Within PBEsol, Al4 As3 P1 (Amm2, orthorhombic) is found to have a harmonic average of the effective mass of holes over crystal directions of 0.255 m_e. O7 Sc2 Ti2 (Fd-3m, cubic) (at a pressure of 8 GPa) was studied in HSE06, where its theoretical Eg equals 4.0 eV. Ag (I4/mmm, tetragonal) was studied in EAM (force field) (remark: doubtful: the cell is unstable against strain in DFT), where its stiffness matrix element C11 equals 97.83 GPa, its stiffness matrix element C12 equals 114.6 GPa, its stiffness matrix element C13 equals 91.75 GPa, its stiffness matrix element C33 equals 105.2 GPa and its stiffness matrix element C44 equals 43.27 GPa. Mo1 Te8 W3 (Imm2, orthorhombic) (biaxially strained by +2% in the (010) plane) was studied in r²SCAN+rVV10, where its longest center-to-vertex distance in the W coordination polyhedron equals 2.740 Å and its out-of-plane strain ε⊥ for the (010) orientation equals -0.988 %. Within PBEsol, Lu2 Na1 Nb1 O6 (P2_1/c, monoclinic) is found to have a theoretical direct gap Eg,dir of 3.689 eV. Within PBEsol, Ga1 N5 Sc4 (I-4m2, tetragonal) (remark: doubtful) is found to have an electron effective mass m* of 0.93 m_e. La1 O2 Te1 Y1 (I4mm, tetragonal) was studied in r2SCAN, where its electron effective mass m* equals 4.31 m_e. Within PBEsol+DMFT, Cr1 N3 V1 Zr1 (P3m1, trigonal) (biaxially strained by +1.5% in the (0001) plane) is found to have a largest local d moment surviving at long times in the paramagnet of 2.448 μ_B and an instantaneous d-shell moment (maximum over sites) of 2.779 μ_B. Within v2-sregTM, wurtzite GaAs (P63mc) (+5.4% shear strain between [0001] and [1-100]) is found to have an electron effective mass m* of 0.05 m_e. When unstrained GaAs (phase not stated) is measured, the electron mass is 0.067 m_e (isotropic). Pt1 Ti2 Zr1 (Ama2, orthorhombic) was studied in MACE-MPA-0 (machine-learned potential) (remark: without LO-TO splitting), where its highest-frequency Γ mode without LO–TO splitting equals 289 cm⁻¹. tetragonal LaVO4 was studied in PBEsol, where its volume equals 15 Å^3/atom. Experimentally, LaVO4 (P21/c) has a volume of 13.91 Å³/atom (diffraction). ZrNi6Ge6 (P6/mmm) was studied in PBEsol, where its bulk modulus K equals 170 GPa. Ag1 Al1 Cd1 Te3 (Cm, monoclinic) (+1.6% biaxial strain in (001), no Poisson relaxation) was studied in LDA (remark: doubtful: the gap is so narrow that the bands may be inverted), where its electron effective mass m* equals 0.06 m_e. Within PBEsol, Ba1 Cu1 F1 S1 (P4/nmm, tetragonal) is found to have a lowest optical phonon frequency at Γ (imaginary shown as negative) of 54.44 cm⁻¹, an average high-frequency dielectric constant of 5.791 and a polarization-averaged long-wavelength refractive index of 2.406. Ba1 Br1 La1 O2 (I4mm, tetragonal) was studied in TASK, where its electron effective mass m* equals 2.47 m_e. InGaNSb (P3m1) (at 3 GPa) was studied in r2SCAN, where its volume equals 20 Å^3/atom.